Crystal; Symmetry; Case; lab value; Functional; Remark; Result
AgLuSr2F8; I4/mmm; -; -; r2SCAN; without LO-TO splitting; highest optical phonon frequency at Γ 429 1/cm
RbFr2H3; I4/mmm; -1% biaxial strain in the (100) plane; -; PBEsol; -; volume 29.8 Å3/atom
CsH2I; Pmmn; +1.6% biaxial strain in the (001) plane; -; r2SCAN; -; computed E_g 4.90 eV
CoPdAgIn; Pmmm; -; -; v2-sregTM; -; "N(E) within ~0.2 eV of E_F 0.416 states/eV per atom; ⟨v_F⟩ 4.851 10⁵ m/s; spin polarization near the Fermi level -10.79 %; highest spin moment of any atom 1.719 Bohr magnetons"
LaBiO2Cl2; P4mm; -; -; DD-r2SCANH; -; computed E_g 4.14 eV
cubic pyrochlore calcium pyrotantalate; -; at 7.5 GPa; -; PBEsol; -; computed min. direct gap 2.408 eV
zinc aluminum sulfide (ZnAl2S4); R-3m; -; -; LDA; -; ΔE_f -1.07 eV/atom
Al2Cu2S3Te; C2; +2.25% biaxial strain in the (100) plane; -; r2SCAN; -; low-frequency dielectric constant 8.9
Ag2HfBr4Cl2; C2/m; -; -; LDA; doubtful; average electron effective mass 0.96 m0
GaTa; Cmcm; -; -; PBEsol; -; lowest zone-center optical phonon frequency (negative if imaginary) 78.95 1/cm
Mn3Ge; I4/mmm; -1% biaxial strain in the (100) plane; -; PBEsol; "not the ground state; without LO-TO splitting"; highest optical phonon frequency at Γ 325 1/cm
AuFeSr2O6; R-3; -; -; PBEsol+DMFT; not the ground state; computed E_g 0.00 eV
ZnAuCa4; P4/mmm; -; -; PET-OMat-S (machine-learned potential); -; K_0 27 GPa
cubic trisodium antimonide; -; -; Na3Sb (P63/mmc): volume = 29.48 Å³/atom (diffraction); PET-OMat-S+D3(BJ) (machine-learned potential); -; volume 24.8 Å3/atom
Ru2MoTi3; P4/mmm; -; -; r2SCAN+rVV10; -; N(E) within ~0.2 eV of E_F 0.652 states/eV per atom
Ti3Ru; Cmcm; -; -; PBEsol; -; volume 15.2 Å3/atom
Zn5CdSSe5; Pm; -; -; PBEsol; -; K_0 64 GPa
CuRhHfSi2; I-4m2; -; -; r2SCAN; -; "density 9.185 g/cm^3; average nearest-neighbor distance 2.436 Å; unit-cell parameter a 3.743 Å; unit-cell parameter c 10.35 Å; average Hf-site bond length (16 nearest neighbors) 3.038 Å"
AlMo2Ti3; P4/mmm; -; -; BEEF-vdW; -; computed E_g 0.00 eV
Ta3TiSi2; Fmm2; -; -; optB88-vdW; -; N(E) within ~0.2 eV of E_F 0.626 states/eV per atom
In3AlN3Sb; Cm; -; -; PBEsol; -; ΔE_f -0.02 eV/atom
B20 PtAl; P213; -; -; PBEsol; -; lowest zone-center optical phonon frequency (negative if imaginary) 98.61 1/cm
In2HfO5; Cmcm; -; -; r2SCAN+D3(BJ)-ATM; -; ΔE_f -2.53 eV/atom
SrAuGa2Sn; Imm2; -; -; MGGAC; -; N(E) within ~0.2 eV of E_F 0.267 states/eV per atom